Ti3Ni4 intermetallic in #148 by r²SCAN -> hexagonal lattice constant a 11.158 Å, c-axis length of the hexagonal unit cell 5.005 Å
cubic (B1) Al0.75Sc0.25N with 6.25% Ca on the cation sublattice and 2.08% compensating vacancies on the N sublattice, stress-free, one quasi-random Al33Sc12Ca3N47 cell by LDA (remark: not checked against measurements) -> a 4.192 Å
the 180° domain wall on (10-10) in wurtzite Al0.833Gd0.167N, the zigzag inversion boundary IDB*, one random arrangement of 216 sites by r2SCAN+rVV10 -> unit-cell edge a of a single domain 3.228 Å, lattice parameter c of a single domain 5.114 Å
anatase cell of 8 TiO2 units with 1 In and 1 V occupying Ti positions, lowest arrangement found, stress-free, space group Cmm2, the ideal anatase cell's axes a ≤ b by r2SCAN+rVV10 (remark: not checked against measurements) -> lattice constant a 3.699 Å, unit-cell dimension b 3.806 Å, cell parameter along the c axis 10.060 Å, V/f.u. 35.41 Å3
Hf0.5Zr0.5O2:La (Pca2₁, 6.25% cation-site substitution, 1.56% of O sites vacant for charge balance), (111) film at 0% biaxial strain, one quasi-random Hf15Zr15La2O63 cell by PBEsol (remark: not checked against measurements) -> a 5.267 Å, cell length b 5.063 Å, unit-cell edge c 5.107 Å
wurtzite AlN with Hf on 6.25% of the cation sites and compensating vacancies on 2.08% of the cation sites, (0001) film at 0% biaxial strain, one quasi-random Al44Hf3N48 cell by LDA (remark: not checked against measurements) -> a 3.123 Å, unit-cell edge c 4.961 Å
RP Ba4Hf3O10, stress-free, space group I4/mmm, the ideal Ruddlesden-Popper cell's axes a ≤ b by PBEsol (remark: its symmetry isn't settled) -> lattice constant a 4.158 Å, unit-cell dimension b 4.158 Å, cell parameter along the c axis 29.940 Å, V/f.u. 258.77 Å3
ZrO2:Mn (Pca2₁, 9.38% cation-site substitution, 4.69% of O sites vacant for charge balance), stress-free, one quasi-random Zr29Mn3O61 cell by HSE06 (remark: not checked against measurements; a more distorted form of the stress-free polar phase is lower) -> a 5.224 Å, cell length b 5.084 Å, unit-cell edge c 5.094 Å
zinc blende GaN with Ca on 8.33% of the cation sites and Ta on 4.17% of the cation sites, stress-free, one quasi-random Ga42Ca4Ta2N48 cell by LDA (remark: not checked against measurements) -> a 4.530 Å
layered hexagonal (held flat) GaN with Zn on 4.17% of the cation sites and Si on 4.17% of the cation sites, stress-free, one quasi-random Ga44Zn2Si2N48 cell by LDA (remark: not checked against measurements) -> a 3.271 Å, unit-cell edge c 4.660 Å
anatase TiO2 supercell of 16 formula units with 1 Al substituting for Ti and 1 F for O, lowest arrangement found, stress-free, space group Pm, the ideal anatase cell's axes a ≤ b by LDA (remark: not checked against measurements) -> lattice constant a 3.736 Å, unit-cell dimension b 3.738 Å, cell parameter along the c axis 9.440 Å, V/f.u. 32.96 Å3
perovskite-type SrTiO3 in which hafnium replaces 1 of the titanium atoms in 4 formula units, (001) film at -1% biaxial strain, space group P1, pseudocubic axes a ≤ b by LDA (remark: not checked against measurements; functionals give different space groups; for one orientation of the dopants) -> lattice constant a 3.864 Å, unit-cell dimension b 3.864 Å, cell parameter along the c axis 3.964 Å, V/f.u. 59.18 Å3, average cation–anion–cation bond angle between linked octahedra 168.1 °
perovskite modification of BaTiO3, (001) film at -1% biaxial strain, space group Cm, pseudocubic axes a ≤ b by PBEsol (remark: not checked against measurements; functionals give different space groups) -> lattice constant a 3.950 Å, unit-cell dimension b 3.950 Å, cell parameter along the c axis 4.051 Å, V/f.u. 63.21 Å3, average cation–anion–cation bond angle between linked octahedra 172.9 °, greatest deviation of any interaxial angle from 90° 0.1 °
polar orthorhombic (Pca21) ZrO2 with N on 3.12% of the anion sites and compensating vacancies on 1.56% of the O sites, stress-free, Zr32O61N2 cell by HSE06 (remark: not checked against measurements) -> a 5.262 Å, cell length b 5.061 Å, unit-cell edge c 5.100 Å
(La, Ga) co-substituted perovskite SrTiO3 (1 La on Sr sites and 1 Ga on Ti sites per 8 formula units), one quasi-random cell, stress-free, space group P1, pseudocubic axes a ≤ b ≤ c by PBEsol (remark: not checked against measurements) -> lattice constant a 3.876 Å, unit-cell dimension b 3.886 Å, cell parameter along the c axis 3.901 Å, V/f.u. 58.77 Å3, average cation–anion–cation bond angle between linked octahedra 168.9 °, greatest deviation of any interaxial angle from 90° 0.2 °
rhenium carbide Re2C in #194 by r²SCAN -> lattice constant a 2.8464 Å, unit-cell edge length c 9.8447 Å; vs experiment: a = 2.842, c = 9.858 Å (powder XRD)
AlN in the NaCl (B1) structure containing 8.33% magnesium and 8.33% silicon on the metal sites, stress-free, one quasi-random Al40Mg4Si4N48 cell by LDA (remark: not checked against measurements) -> a 4.017 Å
polar orthorhombic (Pca21) HfO2, (001) film at +1% biaxial strain by LDA (remark: not checked against measurements) -> a 5.234 Å, cell length b 5.027 Å, unit-cell edge c 4.964 Å
hexagonal wurtzite AlN having Be on 6.25% of its cation sites and compensating vacancies on 2.08% of its N sites, stress-free, one quasi-random Al45Be3N47 cell by r2SCAN+rVV10 (remark: not checked against measurements) -> a 3.100 Å, unit-cell edge c 4.950 Å
YMgCu4 intermetallic in #216 by PBEsol -> lattice constant a 7.1202 Å
wurtzite AlN containing 33.3 at.% lutetium relative to total cations, (0001) film at +2% biaxial strain, one quasi-random Al32Lu16N48 cell by r²SCAN (remark: not checked against measurements) -> a 3.382 Å, unit-cell edge c 5.010 Å
Hf0.5Zr0.5O2 (polar orthorhombic, No. 29) doped with Sc and W on 6.25% and 3.12% of the cation sites respectively, stress-free, one quasi-random Zr15Hf14Sc2WO64 cell by r2SCAN+rVV10 (remark: not checked against measurements) -> a 5.247 Å, cell length b 5.029 Å, unit-cell edge c 5.058 Å
o-ZrO2 (Pca2₁, polar) with 6.25% of O sites vacant and uncompensated, stress-free, Zr32O60 cell by r²SCAN (remark: not checked against measurements) -> a 5.280 Å, cell length b 5.077 Å, unit-cell edge c 5.058 Å
wurtzite ZnO containing 33.3 at.% beryllium relative to total cations, stress-free, one quasi-random Zn32Be16O48 cell by r²SCAN (remark: not checked against measurements) -> a 3.059 Å, unit-cell edge c 4.917 Å
L12 NbZn3 by RPBE -> lattice constant a 3.9755 Å; vs experiment: a = 3.934 Å (cubic, ordered Cu3Au-type arrangement, X-ray powder diffraction)
ZrO2:Sr (Pca2₁, 3.12% cation-site substitution, 1.56% of O sites vacant for charge balance), stress-free, one quasi-random Zr31SrO63 cell by PBEsol (remark: not checked against measurements) -> a 5.267 Å, cell length b 5.056 Å, unit-cell edge c 5.094 Å
(Ca, Ti) co-doped layered hexagonal GaN with 4.17% Ca and 4.17% Ti on the cation sites, layers held flat, stress-free, one quasi-random Ga44Ca2Ti2N48 cell by LDA (remark: not checked against measurements) -> a 3.315 Å, unit-cell edge c 4.627 Å
TiAl3 intermetallic in #139 by r²SCAN -> lattice constant a 3.824 Å, unit-cell edge length c 8.559 Å
CrB-type CaSi in Cmcm, axes c < a < b by RPBE -> lattice constant a 4.593 Å, unit cell dimension b 10.870 Å, unit-cell edge length c 3.930 Å; vs experiment: a = 4.59, b = 10.795, c = 3.91 Å (diffraction, on the paper's own axes)
skutterudite LaOs4P12 by r²SCAN -> lattice constant a 8.111 Å; vs experiment: a = 8.084 Å (powder)
wurtzite GaN with Ca on 8.33% of the cation sites and Ti on 8.33% of the cation sites, (0001) film at -2% biaxial strain, one quasi-random Ga40Ca4Ti4N48 cell by PBEsol (remark: not checked against measurements) -> a 3.178 Å, unit-cell edge c 5.284 Å
wurtzite AlN alloyed with Li and V at 8.33% and 8.33% of the cation sites, respectively, stress-free, one quasi-random Al40Li4V4N48 cell by LDA (remark: not checked against measurements; only r2SCAN+rVV10 found the lowest electronic state) -> a 3.119 Å, unit-cell edge c 4.894 Å